Simulation summary

According to HSE, GeN8Sn5 (space group I-4, #82) has a computed minimum direct band gap of 1.266 eV.
At the HSEsol level, Cl4CuSc (space group P2/m, #10) shows a computed minimum direct band gap of 2.046 eV.
At the r²SCAN level, half-Heusler BiCoZr (uniaxial strain ∥ [001]: -0.5%) shows a computed minimum direct band gap of 1.891 eV.
At the HSE06@PBE level, In2GaAlO6 (space group P-6m2) (at 4 GPa) shows a computed minimum direct band gap of 4.227 eV.
According to HSE06@PBE, a free-standing 2D crystal of SnSe2 (stannic selenide) (in-plane strain: +2%, biaxial) has a computed minimum direct band gap of 1.732 eV.
At the HSE06@PBE level, Ta2O5 (space group Cmmm) (+1.5% uniaxial strain along [100]) shows a computed minimum direct band gap of 4.464 eV. When unstrained Ta2O5 (Amm2) is measured, the band gap is 4.0 eV (powder, diffuse reflectance).
At the GGA-PBEsol level, O6Si2Sn (space group C2, #5) ((001) in-plane biaxial strain of +0.75%) shows a computed minimum direct band gap of 3.525 eV.
At the GGA-PBE level, BaHf2O6Pb (space group Pmm2, #25) shows a computed minimum direct band gap of 3.861 eV.
According to GGA-PBE, InGa2AlP4 (space group Pm) has a computed minimum direct band gap of 1.251 eV.
According to GW (G0W0 from PBEsol), LiGaO2 (lithium metagallate) (space group P4/mmm, #123) (uniaxial strain ∥ [001]: -1.6%) has a computed minimum direct band gap of 3.868 eV. In experiments on unstrained LiGaO2 (Pna21), the band gap is 5.2 eV.
According to GGA-PBE, BaCaO6Ti2 (space group Amm2, #38) (under biaxial strain of +2% in the (001) plane, other dimensions fixed) has a computed minimum direct band gap of 2.584 eV.
At the HSE06@PBE level, GaInSTe (space group Pmn21, #31) (uniaxial strain ∥ [100]: -3%) (remark: doubtful) shows a computed minimum direct band gap of 1.906 eV.